DFT results

r²SCAN+D3(BJ) run on C2H2N4O12 in P2_1/c, no. 14, +1.2% (010) biaxial strain finished: a-axis lattice constant = 7.699 angstrom, b = 7.227 angstrom, cell parameter along the c axis = 8.286 angstrom, crystallographic density Dx = 1.993 g/cm³, nearest-neighbor distance averaged over all atoms = 1.214 angstrom, shortest O–neighbor distance in the first coordination shell = 1.188 angstrom; vs experiment: C2H2N4O12 (P21/c): a = 7.549, b = 7.3, c = 8.376 Å (single crystal, 173 K, single-crystal X-ray diffraction, on the paper's own axes)
WC run on Fe3Mg2Ge in R-3m, no. 166 (remark: doubtful: it includes the strain energy of another functional's geometry) finished: E_form = -0.07 eV per atom
PET-OMAD-S (machine-learned potential) run on HgSn2Cd2Te5 in P-1, no. 2, ordered P-1 structure with 44% unlike-atom pairs finished: ΔE relative to the C2/m configuration = 0.021 meV atom⁻¹
hybrid DFT (HSE06) run on ordered Mg0.25Hg0.75S in R3m, no. 160, uniaxial strain ∥ [1-100]: -1% finished: calculated band gap = 0.95 eV
HSE06+D3 run on CO2 in Pbcn, no. 60, under an applied pressure of 2 GPa finished: lowest optical phonon frequency at Γ (imaginary shown as negative) = -31.51 cm^-1
PBEsol+DMFT run on MnBa2P2O8 in C2/m, no. 12 finished: maximum PM-phase persistent d-shell moment = 4.852 μ_B, maximum instantaneous local moment of a d shell = 4.866 μ_B
hybrid DFT (HSE06) run on PbGe2SSe2 in Imm2, no. 44, under an applied pressure of 4 GPa finished: calculated band gap = 0.25 eV
DFT (r2SCAN) run on FeMnLu3Sb3O14 in R-3m, no. 166 (remark: not the ground state) finished: magnetization M = 0.41 μ_B/atom
DFT (r2SCAN) run on GaAlHgNi3 in Pmmm, no. 47, -1% (001) biaxial strain finished: maximum distance from Ga to its first-shell neighbors = 2.498 angstrom, strain perpendicular to the (001) plane = 1.242 %
r²SCAN50 run on CaO in Pm-3m, at 6 GPa finished: calculated band gap = 8.03 eV; vs experiment: CaO (Fm-3m) at ambient pressure: band gap = 6.9 eV (direct, from optical data)
hybrid DFT (HSE06) run on h-WO3 in P6/mmm, no. 191, -1% (11-20) biaxial strain finished: strain perpendicular to the (11-20) plane = 0.335 %
DFT (LDA) run on ordered Ga0.625Al0.375Te0.375Se0.625 in P3m1, no. 156, under an applied pressure of 1 GPa (remark: doubtful: the gap is so narrow that the bands may be inverted) finished: harmonic mean of the directional hole effective masses = 0.201 m_e